AlB2N3 (space group P3m1), under an applied pressure of 5 GPa; MN12-SX; calculated band gap: 4.61 eV
GaAsS4 (space group I-4), under an applied pressure of 1.5 GPa; r2SCAN meta-GGA; calculated band gap: 1.94 eV
Rb4ClBr3 (space group Pm-3m); WC; calculated band gap: 4.33 eV
In6P4SbAs (space group Cm), under biaxial strain of -3% in the (010) plane; DFT-LDA (remark: doubtful: the gap is so narrow that the bands may be crossed or inverted); calculated band gap: 0.08 eV
CuAlSTe (space group Cc), under biaxial strain of +3% in the (001) plane; TASK; calculated band gap: 2.12 eV
ordered FrCs0.5K1.5Br3 (space group C2/m); HSE06 hybrid DFT; calculated band gap: 5.20 eV
hafnia (space group Pca21), under an applied pressure of 5 GPa; DSH; calculated band gap: 6.99 eV; vs experiment: HfO2 (amorphous) at ambient pressure: band gap = 5.7 eV (electron energy loss spectroscopy)
AgCuHgSnS4 (space group I-4), under biaxial strain of +0.5% in the (100) plane; HSE06 hybrid DFT; calculated band gap: 0.82 eV
VSn2S3Se3 (space group R3); HSE06+D3(BJ); calculated band gap: 0.00 eV
Sc4RhIn (space group P4/mmm); PBEsol+DMFT; calculated band gap: 0.00 eV
Cu3Al3SeS5 (space group P31m); B3LYP+SOC; calculated band gap: 0.86 eV
GaAl3PSb3 (space group Cm); rMS-RPBEl; calculated band gap: 0.64 eV
Ti4NO (space group P2/m); HSE06 hybrid DFT; calculated band gap: 0.00 eV
LaIrGe (space group P63/mmc); MS1; calculated band gap: 0.00 eV; vs experiment: LaIrGe (tI12 (LaPtSi), I41md): band gap = 0 eV (a metal, no gap)
ScGaAlN3 (space group P3m1), ε_[1-100] = +0.5%, uniaxial; mBJ; calculated band gap: 2.29 eV
rock-salt PbSe (space group Fm-3m); LC-ωPBE; calculated band gap: 4.28 eV; vs experiment: band gap = 0.27 eV (cubic, 300 K)
ZrSnSSe3 (space group P3m1); RS-DDH; calculated band gap: 1.29 eV
W3Zn2CdGe6 (space group Fmmm); HSE12; calculated band gap: 0.00 eV
LuScTa2O8 (space group I-4m2); HSE06 hybrid DFT; calculated band gap: 5.75 eV
AgAuAlGaSe4 (space group I-4); DFT (PBEsol) (remark: doubtful: the gap is so narrow that the bands may be crossed or inverted); calculated band gap: 0.13 eV
NaLiCdO2 (space group P3m1); r2SCANh; calculated band gap: 2.26 eV
BaSrSb (space group P4/nmm); HSE06 hybrid DFT; calculated band gap: 0.00 eV
ScZrRuRh (space group P4mm); r2SCAN meta-GGA; calculated band gap: 0.00 eV
rutile germania, ε_[001] = -1%, uniaxial; SG4; calculated band gap: 1.72 eV; vs experiment: unstrained GeO2 (rutile, P42/mnm): band gap = 4.68 eV (10 K, optical absorption)
thortveitite-type scandium disilicate; HSE06 hybrid DFT; calculated band gap: 6.39 eV
Sb2S2Se (space group R-3m), under biaxial strain of -0.75% in the (0001) plane; r2SCAN+rVV10; calculated band gap: 0.65 eV; vs experiment: Sb2S2Se (alloy, Pnma): band gap = 1.42 eV (film, optical transmission)
Mg2Zn3S5 (space group R3m), +3.38% shear strain between [1-100] and [11-20]; HSE06 hybrid DFT; calculated band gap: 3.43 eV
LiCa2PSe (space group P4/mmm); DD-r2SCANH; calculated band gap: 2.60 eV
ordered TlAuSe1.5S0.5 (space group Amm2), ε_[010] = +2.4%, uniaxial; DFT (PBEsol); calculated band gap: 0.00 eV
vanadium disilicide (space group Cmcm), keeping the TiSi2 lattice; HSE06 hybrid DFT; calculated band gap: 0.00 eV; vs experiment: unstrained VSi2 (P6222): band gap = 0 eV (a metal, no gap)
MgZn2SeTe2 (space group Imm2); MVS; calculated band gap: 2.59 eV
Be3CdSe2Te2 (space group C2); HSE06 hybrid DFT; calculated band gap: 2.96 eV